Computed values

Calculations on tetragonal AlBS$_4$Zn (space group I$\bar{4}$) with DFT (r2SCAN) yield a modulus of rigidity (G) of 36 GPa and an elastic modulus of 93 GPa.

Calculations on the (213) surface of tetragonal Ag$_2$GeTe$_4$Zn (space group I$\bar{4}$) with DFT (r2SCAN) (remark: may be polar) yield an E$_{surf}$ of 0.37 J m-2.

Calculations on CuAu-type BiNa with DFT (r2SCAN) yield a calculated bandgap energy of 0.00 eV. When it is measured, the band gap is 0 eV (a metal, no gap).

Calculations on Cs3LiPb4 (space group Cmcm) with hybrid DFT (HSE06) yield a calculated bandgap energy of 0.74 eV.

Calculations on TlPaO3 (space group Fd-3m) with DFT (r2SCAN) yield a V/N of 19.0 Å3/atom.

With r²SCAN+rVV10, we obtain for the (111) surface of orthorhombic K$_2$MoS$_4$ (potassium tetrathiomolybdate(VI)) (space group Pnma) an E$_{surf}$ of 0.27 J m-2.

Calculations on BaSi7P10 (space group P1) with diffusion Monte Carlo on cohesion (with LDA's fixed nodes) yield a DMC atomization energy per atom of 4.15 eV/atom.

With r²SCAN+rVV10, we obtain for tetragonal Cd$_2$HgMgS$_4$ (space group I$\bar{4}$2m) a bulk elastic modulus of 62 GPa.